Simulation summary

In the lab, MnZn (Pm-3m) shows a volume of 14.47 Å³/atom (diffraction). MnZn (P4/mmm) was studied in DFT (r2SCAN), where its V/N equals 14.3 Å3/atom.

Sr2La2CuW2O12 (R-3m) was studied in DFT (r2SCAN), where its V/N equals 12.7 Å3/atom.

GaB4N3P2 (R3m) was studied in PET-OMat-S (machine-learned potential), where its V/N equals 9.4 Å3/atom.

Au5Pt (P-62m) was studied in EAM (force field), where its V/N equals 16.7 Å3/atom.